With HSE06, we obtain for sulfur at the oxygen position (site 2 of 3) in huntite-type Al3B4EuO12 (1 out of 24) a density of states N(E) averaged over approximately EF ± 0.4 eV of 0.000 states/eV per atom, a net spin magnetisation per cell of 12 μ_B and a largest local magnetic moment (spin contribution) of 5.991 μ_B.
Calculations on rhodium at the zinc position in zinc blende SZn (3.7% Rh doping) with HISS yield a computed widest gap in the density of states around EF of 2.740 eV, a computed E_gap (HOMO-LUMO) of 2.740 eV, a net spin magnetisation per cell of 3 μ_B and a largest local magnetic moment (spin contribution) of 1.941 μ_B. When undoped SZn (sphalerite, F-43m) is measured, the band gap is 3.6 eV.
With r²SCAN+SOC, we obtain for Sn substituting for Mg (site 4 of 4) in Ba3SrMg8 [R3m] (1 in 32) a density of states N(E) averaged over approximately EF ± 0.4 eV of 0.785 states/eV per atom.
Calculations on AlCu4Pt3 [R3m, No. 160] with PBEsol yield a mean atomic volume of 13 Å^3/atom.
Calculations on Cd substituting for In (next to 8 In and 4 Y) in YScIn6 [P4/mmm] (1 in 24) with r²SCAN+rVV10 yield an energy of substitution of 0.1 eV.
Calculations on the (0001) surface of Ti6Bi2N [P-3m1] (4.8 Å film) with HISS yield a work function Φ of 4.0 eV.
Calculations on a neutral Zr interstitial in Zr2TiRh3 [Immm] (36-atom cell) with r²SCAN+rVV10 yield a density of states N(E) averaged over approximately EF ± 0.4 eV of 0.578 states/eV per atom.
With r2SCAN, we obtain for a neutral missing copper atom in BaCu [R-3m, No. 166] (calculated in a cell of 28 atoms) an average nearest-neighbor outward relaxation at the defect site of 0.224 Å and a maximum change in position of a host atom of 0.224 Å.
With PBEsol, we obtain for silicon at the germanium position in Ge2Ru2Y [I4/mmm, No. 139] (1 out of 10) a density of states N(E) averaged over approximately EF ± 0.4 eV of 0.550 states/eV per atom.
With HISS, we obtain for the (100) facet of AsIn6P5 [C2, No. 5] (film thickness 18.8 Å) an IP of 5.8 eV.
Calculations on Mn substituting for Au in BaLaAuTe3 [Cmcm] (1 in 6) with HSE06 (remark: doubtful: it includes the strain energy of another functional's geometry) yield an energy of substitution of 0.1 eV.
Calculations on a sheet of Y2CI2 [P-3m1] (2 layers) with r²SCAN+D3(BJ) yield a directionally averaged hole effective mass (harmonic mean) of 0.386 m_0.
With PBEsol, we obtain for a neutral zirconium self-interstitial in Ir3PtSi4Zr2 [P-4m2, No. 115] (calculated in a cell of 30 atoms) a density of states N(E) averaged over approximately EF ± 0.4 eV of 0.429 states/eV per atom.
With HSE06, we obtain for hafnium at the niobium position (15-fold site) in AlNb5Sn2 [C2/c, No. 15] (1 out of 20) (remark: doubtful: the cells may differ in a second way, such as a distortion that only some of them made, so their differences needn't come from the stated change) a density of states N(E) averaged over approximately EF ± 0.4 eV of 0.445 states/eV per atom.
With r2SCAN, we obtain for a neutral missing oxygen atom (site 1 of 2) in O4SiTi [P6_3mc, No. 186] (36-atom supercell, referenced to the pure elements) a formation energy E_f of 5.9 eV.
With PBEsol, we obtain for Tl substituting for Al (site 1 of 3) in Sr2MgAu3Al4 [C222] (1 in 12) a density of states N(E) averaged over approximately EF ± 0.4 eV of 0.491 states/eV per atom.
Calculations on Ag2Sc2Se5Sr2Te [Cm, No. 8] with PBEsol yield a mean atomic volume of 24 Å^3/atom.
With MACE-MPA-0 (machine-learned potential), we obtain for BLaNNi [P4/nmm, No. 129] a mean atomic volume of 13 Å^3/atom. As measured, it has a volume of 13.29 Å³/atom (diffraction).
With r²SCAN+D3(BJ), we obtain for a nanosheet of AlGeTe3 [P-31m, No. 162] (2 monolayers) an electron affinity of 4.0 eV.
With r2SCAN, we obtain for TiCoGe [Pnma] a mean atomic volume of 14 Å^3/atom.
With HSE06, we obtain for copper at the nickel position (site 1 of 2) in CaNi4O8 [R-3m, No. 166] (1 out of 8) a net spin magnetisation per cell of 5 μ_B and a largest local magnetic moment (spin contribution) of 1.728 μ_B.
Calculations on CsF7HI [P-1, No. 2] with HSE06 yield a mean atomic volume of 18 Å^3/atom. When it is measured, the volume is 16.32 Å³/atom (120 K, diffraction).
With HSE06, we obtain for the (11-20) facet of BiGeNaTe3 [P3m1, No. 156] (film thickness 10.8 Å) a computed Eg of 1.2 eV.
With LDA, we obtain for the (100) surface of Bi2S2Se [Immm] (12.2 Å film) (remark: doubtful: it includes the strain energy of another functional's geometry) an E_surf of 0.4 J/m2.
Calculations on N4TaW3 [C2, No. 5] with MACE-MPA-0 (machine-learned potential) yield a compression modulus of 345 GPa.
Calculations on neutral platinum on the molybdenum site in Ir3Mo2PtW2 [Pmm2, No. 25] (32-atom supercell, referenced to the pure elements) with PBEsol yield a formation energy E_f of 0.4 eV.
Calculations on NiPt2Si4 [R-3m, No. 166] with r²SCAN+SOC yield a density of states N(E) averaged over approximately EF ± 0.4 eV of 0.327 states/eV per atom.
With HISS, we obtain for HfNiSi3 [Cmmm, No. 65] a density of states N(E) averaged over approximately EF ± 0.2 eV of 0.153 states/eV per atom.
Calculations on nitrogen at the silicon position (site 2 of 2) in Pt2Si2TiZr [P-4m2, No. 115] (1 out of 8) with HSE06 yield a computed widest gap in the density of states around EF of 0.252 eV and a computed E_gap (HOMO-LUMO) of 0.000 eV.
Calculations on AgAuPdY [I-4m2, No. 119] with PBEsol yield a density of states N(E) averaged over approximately EF ± 0.2 eV of 0.408 states/eV per atom, an average vF of 5.158 10⁵ m/s, a polycrystalline shear modulus in the Voigt-Reuss-Hill approximation of 40.04 GPa, a Young's modulus (Voigt–Reuss–Hill average) of 108.3 GPa, an elastic tensor component C11 of 150.8 GPa and an elastic tensor component C12 of 100.2 GPa.
Calculations on a neutral La vacancy (site 1 of 2) in La3ScSn12 [P4/mmm] (32-atom cell) with r²SCAN+SOC yield a density of states N(E) averaged over approximately EF ± 0.4 eV of 0.512 states/eV per atom.
With PBEsol, we obtain for AlLa3O [Pm-3m, No. 221] a Poisson's ratio νH in the Hill approximation of 0.261, a polycrystalline P-wave velocity of 4.568 km s⁻¹, a polycrystalline shear wave velocity of 2.598 km s⁻¹ and an elastic Debye temperature θD of 296.0 K.